First-principles data

With HSEsol, we obtain for Cl5Cs2FPt (I4mm, No. 107) a computed bandgap of 3.43 eV. As measured, bulk NaSbO3 (ilmenite, R-3) has a band gap of 3.6 eV. Calculations on the (100) surface of perovskite NaSbO3 (Pnma) (11.0 Å film) with HSE06@PBE yield a computed bandgap of 2.49 eV. Experiment gives Si0.5Ge0.5 (alloy, amorphous) an optical gap of 1.45 eV (film, hydrogenated a-Si,Ge:H, about 50 at.% Ge, glow discharge, Tauc plot). Calculations on GeSi(11-20) surface (P3m1, No. 156) (hydrogen-terminated film, 8.0 Å thick) with GGA-PBE yield a computed bandgap of 1.22 eV. Calculations on Pb6S5Te (P2/m, No. 10) with GGA-PBE yield a computed bandgap of 0.34 eV. Calculations on BRbSe3 (P21/c, No. 14) with revPBE+D3(BJ) yield a computed bandgap of 1.54 eV. With GGA-PBEsol, we obtain for Br6MgPbSn (P312, No. 149) a computed bandgap of 1.73 eV. Calculations on CoFe2Ni(110) surface (Pmmm, No. 47) (4.0 Å slab) with DFT-LDA yield a computed bandgap of 0.00 eV. Experiment gives GeTe (R3m) a band gap of 0.6 eV (distorted rock salt). With HSEsol, we obtain for rhombohedral germanium(II) telluride a computed bandgap of 0.63 eV.